{"formula": "ordered Mg0.75Hg0.25Te", "sg": "I-42m", "xc": "G₀W₀@r²SCAN", "theoretical E_g (G0W0, target gap for shifting the spectrum) [eV]": 2.81, "theoretical QP gap at the G0W0 level [eV]": 2.81}
{"formula": "AsS2", "sg": "P21", "xc": "r²SCAN+rVV10", "atomic volume [Å³/atom]": 23}
{"formula": "B2Ni5O10Zr", "sg": "Pmc2_1", "xc": "r²SCAN+U, for one domain at 0 K", "magnitude of d_33 along [001] [pC/N]": 1.7}
{"formula": "CoLaO3", "sg": "R-3c", "xc": "r²SCAN+U", "formation energy from the elements [eV per atom]": -2.5, "experimental value": "formation enthalpy = -1232 kJ/mol (powder, 298.15 K, acid solution calorimetry)"}
{"formula": "N4Sc3Ta", "sg": "P6_3/mmc", "xc": "Meep, on r²SCAN", "wire-grid polarisation extinction ratio for 365 nm light [dB]": 21.9, "optical transmission through the wire-grid polarizer (WGP) at 365 nm [%]": 67}
{"formula": "AlHf4Si(310) surface", "sg": "I422", "xc": "r²SCAN+rVV10", "electron work function [eV]": 3.9}
{"formula": "(C2SF7)(AsF6)", "sg": "P21/c", "xc": "the Bethe-Salpeter equation for an X-ray absorption spectrum (on r²SCAN's bands)", "remark": "at one of C's 2 sites", "BSE absorption cross-section at the first C K-edge peak [Mb]": 5.70}
{"formula": "ZnAlPS", "sg": "Pmn21", "xc": "HSE06 hybrid DFT", "theoretical bandgap [eV]": 3.0}
{"formula": "PtSnSe", "sg": "P213", "case": "temperature: 600, bands: hse06, carriers: holes, doping: 19", "xc": "r²SCAN's bands fitted to HSE06's (without spin-orbit coupling)", "electronic gap of the bands employed (HSE06 hybrid functional) [eV]": 0.77}
{"formula": "Rb2NdP5O15", "sg": "Cc", "xc": "r2SCAN meta-GGA", "D_calc [g/cm³]": 3.53, "energy above the lowest-energy combination of other phases [meV/atom]": 7}
{"formula": "AgZn2GaSe4", "sg": "I-42m", "case": "(101) surface", "xc": "r2SCAN meta-GGA", "E_surf [J m⁻²]": 0.5}
{"formula": "BKMgO3", "sg": "P2_13", "xc": "strained cells' levels (r²SCAN, without spin-orbit coupling)", "electron deformation potential [eV]": 3.5}
{"formula": "fcc Os", "xc": "r2SCAN meta-GGA", "net spin moment [Bohr magnetons per atom]": 0.0}
{"formula": "CuGaSiSe4", "sg": "I-4", "xc": "a fit to the RPA's screening (on r²SCAN's bands)", "screening parameter [Å⁻¹]": 1.22}
{"formula": "S3SbSc4", "sg": "P6_3/mmc", "xc": "r2SCAN meta-GGA", "theoretical bandgap [eV]": 0.0}
{"formula": "CdNb2O9Pb3", "sg": "Cm", "xc": "r2SCAN meta-GGA", "D_calc [g/cm³]": 8.02, "energy above the lowest-energy combination of other phases [meV/atom]": 22, "E_coh [eV per atom]": 5.25}
{"formula": "BaYZn3GaO7", "sg": "P63mc", "xc": "r2SCAN meta-GGA", "theoretical bandgap [eV]": 2.9}
{"formula": "chalcopyrite BeP2Sn", "case": "temperature: 300, carriers: holes, doping: 19", "xc": "r2SCAN meta-GGA", "AMSET hole mobility along the second-best axis at 300 K [cm²/Vs]": 284, "fraction of hole scattering due to polar phonons in the pure crystal at 300 K [%]": 91, "polar optical phonon scattering rate of holes in the pure crystal at 300 K [per ps]": 13.8, "hole mobility at p = 10¹⁹ cm⁻³ and 300 K (AMSET) [cm²/Vs]": 138, "AMSET-predicted p-type electrical conductivity at a carrier density of 10¹⁹ cm⁻³ and T = 300 K [S/cm]": 221, "peak thermoelectric power factor (PF) for holes along the most favorable axis calculated with AMSET at 300 K [μW/(cm K²)]": 32.6}
{"formula": "Ca2O4Si", "sg": "Imma", "xc": "r2SCAN meta-GGA", "shear modulus [GPa]": 65, "modulus of elasticity [GPa]": 168, "experimental value": "Ca2O4Si (phase not stated): Young's modulus = 140 GPa"}
{"formula": "Mo2Nb3Ru", "sg": "Cmmm", "xc": "r2SCAN meta-GGA", "clean-limit λ_L (r2SCAN, SOC-corrected where applicable) [nm]": 44, "ξ_0 (clean limit, r2SCAN + any SOC correction) [nm]": 2320, "electron–phonon coupling constant times mean square phonon energy (r2SCAN, including any spin–orbit correction) [meV²]": 201, "Allen-Dynes logarithmic average frequency ω_ln (r2SCAN, any SOC correction included) [meV]": 21.3}
{"formula": "ordered Mg0.6Hg0.4Se", "sg": "Imm2", "case": "temperature: 300", "xc": "r2SCAN meta-GGA", "lattice thermal conductivity along the most conductive direction at 300 K (BTE, r2SCAN) [W/(m·K)]": 2.05, "κ_L (avg., isotopically pure, 300 K, r2SCAN-BTE) [W/(m·K)]": 1.37, "four-phonon scattering fraction for heat-carrying modes at 300 K from the Boltzmann transport equation with r2SCAN [%]": 25.7, "κ-weighted median phonon MFP (r2SCAN, BTE, 300 K) [nm]": 14.2, "κ_lat along the a axis at 300 K from the phonon Boltzmann equation in r2SCAN [W/(m·K)]": 2.05, "b-axis κ_l at T = 300 K obtained by solving the BTE with the r²SCAN functional [W/(m·K)]": 0.96}
{"formula": "CSc2", "sg": "P-3m1", "xc": "r2SCAN meta-GGA", "D_calc [g/cm³]": 3.12, "energy above the lowest-energy combination of other phases [meV/atom]": 27, "N(E_F) [per eV per atom]": 0.44}
{"formula": "rhombohedral perovskite AlLaO3", "xc": "Boltzmann equation in r²SCAN", "wave-like tunneling fraction of the lattice thermal conductivity at 300 K from the Boltzmann transport equation with r2SCAN [%]": 8.00, "max-to-min anisotropy ratio of the phonon thermal conductivity at 300 K from r²SCAN BTE calculations": 1.25, "r2SCAN BTE phonon thermal conductivity κ_ph in the direction of poorest heat conduction at 300 K [W/(m·K)]": 9.01, "mean relative phonon linewidth at 300 K (r2SCAN) [%]": 2.1, "average lattice thermal conductivity at 300 K from the Boltzmann transport equation with r2SCAN [W/(m·K)]": 9.76, "experimental value": "thermal conductivity = 9 W/(m K) (295 K)"}
{"formula": "ordered Mg0.125Cd0.875O", "sg": "P-6m2", "xc": "HSE06 hybrid DFT", "atomic volume [Å³/atom]": 15}
{"formula": "SrCrReO6", "sg": "P312", "case": "(0001) surface", "xc": "r2SCAN meta-GGA", "E_surf [J m⁻²]": 0.9}
{"formula": "Cl6LiRb2Tb", "sg": "I4/m", "xc": "r2SCAN meta-GGA", "atomic volume [Å³/atom]": 28}
{"formula": "ZnAlON", "sg": "Pca21", "xc": "r²SCANh", "static dielectric constant": 8}
{"formula": "rhombohedral perovskite CuLaO3", "xc": "r2SCAN meta-GGA", "net spin moment [Bohr magnetons per atom]": 0.0}
{"formula": "Cu6CrO8", "sg": "Fm-3m", "xc": "r²SCAN+U", "shear modulus [GPa]": 46, "modulus of elasticity [GPa]": 126}
{"formula": "chalcopyrite P2SnZn(116) surface", "sg": "I-42d", "xc": "r2SCAN meta-GGA", "E_surf [J m⁻²]": 0.9}
{"formula": "Ge4Pd4Tm3", "sg": "Immm", "xc": "r2SCAN meta-GGA", "compression modulus [GPa]": 128}
{"formula": "cubic perovskite BaCeO3", "xc": "HSE06 hybrid DFT", "theoretical bandgap [eV]": 4.3, "experimental value": "BaCeO3 (Pnma): optical gap = 3.1 eV (powder, onset of absorption edge, air-annealed, optical transmission)"}